DFT results

## TaW₃O₈ (Pmmm), biaxially strained by -2.25% in the (100) plane, cell otherwise fixed
revTPSS results
calculated band gap: 0.00 eV

## Sn₂Co (I4/mcm)
DFT-PBEsol results
atomic volume: 17.7 A^3/atom
expt.: volume = 18.42 Å³/atom (diffraction)

## WSeTe, sheet
MACE-MPA-0 (machine-learned potential) results
lowest zone-center optical phonon frequency (negative if imaginary): 132.3 1/cm

## Al₄Se₃S (R3m)
PBEsol+D3 results
atomic volume: 23.7 A^3/atom

## Ba4Bi3 (I-43d), -1.5% biaxial strain in the (111) plane
CHGNet 0.3.0 (machine-learned potential) results
atomic volume: 44.7 A^3/atom
expt.: unstrained Ba4Bi3 (I-43d): volume = 41.94 Å³/atom (diffraction)

## O1-NiO2 (P-3m1), +0.5% biaxial strain in the (0001) plane
GW (G₀W₀@PBE) results
calculated lowest direct band-gap energy E_dir: 1.729 eV

## Cd₆S₅Se (Cm), (001) in-plane biaxial strain of +1%
DFT-PBEsol results
longest center-to-vertex distance in the Se coordination polyhedron: 2.631 Å
relative change in the (001) interplanar spacing: -1.253 %

## HfZr3O8 (Immm)
DFT-HSE06 results
calculated band gap: 5.22 eV